Crystal  Symmetry  System  Method  Result  lab value
TiCdCl6  -  Nb substitutional on Ti in a sheet, 1 in 4  GGA-PBEsol  cell parameter a 6.481 Å; z_max − z_min of the atomic positions 2.828 Å; average distance from the dopant site to its 6 nearest neighbors 2.390 Å; relative variation of the area per atom 1.564 %  -
L12 Fe3Ge  -  As substitutional on Ge, 25% As  GGA-PBEsol  cell parameter a 3.588 Å; average distance from the dopant site to its 12 nearest neighbors 2.544 Å; relative change in mean atomic volume 0.317 %  -
AcN  P63mc  Ge substituting for N, 1 in 24  r²SCAN  cell parameter a 4.301 Å; length of lattice vector c 6.344 Å; average distance from the dopant site to its 4 nearest neighbors 2.969 Å; relative change in mean atomic volume 1.847 %  -
Mo2W2S3Se5  P3m1, #156  vanadium substitutional on Mo (site 1 of 2), 1 in 6  PBE+D3(BJ)  cell parameter a 3.233 Å; length of lattice vector c 24.83 Å; average distance from the dopant site to its 6 nearest neighbors 2.415 Å; relative change in mean atomic volume -0.562 %  -
TiBaO3  Amm2, #38  Fe substitutional on Ti, under +0.5% of biaxial strain in the (001) plane, 1 in 6  GGA-PBE  cell parameter a 4.002 Å; length of lattice vector b 5.838 Å; length of lattice vector c 5.813 Å; average distance from the dopant site to its 4 nearest neighbors 1.914 Å; relative change in mean atomic volume -0.622 %  -
SnGe2O6  C2, #5  -  GGA-PBE  cell parameter a 9.359 Å; length of lattice vector b 5.053 Å; length of lattice vector c 5.954 Å; volumetric mass density 4.246 g/cc; average nearest-neighbor distance ⟨dNN⟩ 1.788 Å; cell angle beta (conventional cell) 90.27 degrees  -
As2Sb2Se3Te3  -  freestanding sheet  GGA-PBE  cell parameter a 3.998 Å; length of lattice vector b 24.29 Å; z_max − z_min of the atomic positions 4.013 Å  -
Ru4NbTaTi2  P4/mmm, #123  -  GGA-PBE  cell parameter a 4.422 Å; length of lattice vector c 6.266 Å  -
ZnMgO2  R-3m, #166  Ga substitutional on Zn, 1 in 7  GGA-PBEsol  cell parameter a 3.026 Å; length of lattice vector c 14.70 Å; average distance from the dopant site to its 6 nearest neighbors 2.082 Å; relative change in mean atomic volume 1.882 %  -
MoSSe  P-6m2, #187  P substitutional on S, 12.5% P  PBE+D3(BJ)  cell parameter a 3.222 Å; length of lattice vector c 12.14 Å; average distance from the dopant site to its 3 nearest neighbors 2.427 Å; relative change in mean atomic volume -1.214 %  -
RuSrO3  Imma, #74  Cl substitutional on O (4-fold site), 16.7% Cl  GGA-PBE  cell parameter a 5.878 Å; length of lattice vector b 8.081 Å; length of lattice vector c 5.878 Å; average distance from the dopant site to its 2 nearest neighbors 2.401 Å; relative change in mean atomic volume 11.95 %  -
PbSiGe2  R3m, #160  -  GGA-PBEsol  cell parameter a 4.168 Å; length of lattice vector c 20.77 Å  -
SnPtCdLi  F-43m, #216  -  r²SCAN  cell parameter a 6.545 Å  -
NiPtIr2Si4  Pm, #6  Al substitutional on Si (site 2 of 4), 1 in 16  GGA-PBE  cell parameter a 5.441 Å; length of lattice vector b 3.475 Å; length of lattice vector c 6.043 Å; average distance from the dopant site to its 8 nearest neighbors 2.599 Å; relative change in mean atomic volume 0.357 %  -
Ni7Cu  Fm-3m, #225  Al substitutional on Ni (next to 12 Ni), 1 in 28  GGA-PBEsol  cell parameter a 6.960 Å; average distance from the dopant site to its 12 nearest neighbors 2.479 Å; relative change in mean atomic volume 0.630 %  -
BiAgI4  Imma, #74  -  r²SCAN  cell parameter a 8.683 Å; length of lattice vector b 8.816 Å; length of lattice vector c 12.61 Å; volumetric mass density 5.676 g/cc; average nearest-neighbor distance ⟨dNN⟩ 3.058 Å; average distance from Ag to its 6 nearest neighbors 3.093 Å  -
Ga2SrH2  P-3m1, #164  -  GGA-PBE  cell parameter a 4.435 Å; length of lattice vector c 4.733 Å  a = 4.393, c = 4.699 Å
Ga2In2P3As  R3m, #160  Ge substitutional on P (site 1 of 3), 8.33% Ge  GGA-PBE  cell parameter a 4.088 Å; length of lattice vector c 40.66 Å; average distance from the dopant site to its 4 nearest neighbors 2.508 Å; relative change in mean atomic volume 0.598 %  -
moissanite-6H (SiC)  -  B substitutional on C (site 1 of 3), 4.17% B  GGA-PBE  cell parameter a 3.100 Å; length of lattice vector c 15.27 Å; average distance from the dopant site to its 4 nearest neighbors 1.957 Å; relative change in mean atomic volume 0.920 %  -
Ge3C2S2  P3, #143  As substitutional on S (3-fold site), 1 in 8  r²SCAN  cell parameter a 9.770 Å; length of lattice vector c 3.301 Å; average distance from the dopant site to its 3 nearest neighbors 2.377 Å; relative change in mean atomic volume -0.060 %  -
Co2Li  P6_3/mmc, #194  Pd substitutional on Co (site 1 of 2), 1 in 24  GGA-PBEsol  cell parameter a 4.661 Å; length of lattice vector c 7.684 Å; average distance from the dopant site to its 6 nearest neighbors 2.462 Å; relative change in mean atomic volume 1.449 %  -
ZnMgF4  Cmmm, #65  -  GGA-PBE  cell parameter a 6.702 Å; length of lattice vector b 6.725 Å; length of lattice vector c 3.134 Å; volumetric mass density 3.895 g/cc; average nearest-neighbor distance ⟨dNN⟩ 2.025 Å; shortest interatomic distance 2.011 Å  -
La4Se3O4  Amm2  -  GGA-PBEsol  cell parameter a 8.417 Å; length of lattice vector b 4.078 Å; length of lattice vector c 13.11 Å  a = 8.579 Å (single crystal, single-crystal X-ray diffraction, on the paper's own axes)
Al2CoCu  P4/mmm, #123  -  DFT-LDA  cell parameter a 2.816 Å; length of lattice vector c 5.909 Å; volumetric mass density 6.254 g/cc; average nearest-neighbor distance ⟨dNN⟩ 2.454 Å; shortest interatomic distance 2.428 Å  -
TiW2HfSi4  Pm, #6  -  r²SCAN  cell parameter a 6.101 Å; length of lattice vector b 4.012 Å; length of lattice vector c 9.786 Å  -
L21 AlAu2Mn  -  -  GGA-PBE  cell parameter a 6.386 Å  a = 6.36 Å (L21, 298 K)
CdCoSb2S2  Pm, #6  Se substitutional on S (next to 2 Cd, 1 Co and 1 Sb), 1 in 8  DFT-LDA  cell parameter a 5.162 Å; length of lattice vector b 3.736 Å; length of lattice vector c 6.243 Å; average distance from the dopant site to its 4 nearest neighbors 2.579 Å; relative change in mean atomic volume 1.083 %  -
Mg3Zn2O5  R-3m  -  GGA-PBE  cell parameter a 3.034 Å; length of lattice vector c 37.00 Å  -
Mg2ZnSTe2  P3m1  -  GGA-PBE  cell parameter a 4.335 Å; length of lattice vector c 10.77 Å; volumetric mass density 3.801 g/cc; average nearest-neighbor distance ⟨dNN⟩ 2.603 Å; shortest interatomic distance 2.449 Å  -
SiGe  P1, #1  In substitutional on Si (site 6 of 6), 1 in 24  r²SCAN  cell parameter a 3.939 Å; length of lattice vector b 6.822 Å; length of lattice vector c 10.43 Å; average distance from the dopant site to its 4 nearest neighbors 2.552 Å; relative change in mean atomic volume 1.210 %  -
MoWTa  Fmm2, #42  -  GGA-PBEsol  cell parameter a 3.177 Å; length of lattice vector b 4.534 Å; length of lattice vector c 13.41 Å; volumetric mass density 15.85 g/cc; average nearest-neighbor distance ⟨dNN⟩ 2.712 Å; shortest interatomic distance 2.689 Å  -
RbBr  P4/mmm, #123  Se substitutional on Br, under +1% of biaxial strain in the (001) plane, 6.25% Se  DFT-LDA  cell parameter a 4.007 Å; length of lattice vector c 3.919 Å; average distance from the dopant site to its 8 nearest neighbors 3.456 Å; relative change in mean atomic volume -0.899 %  -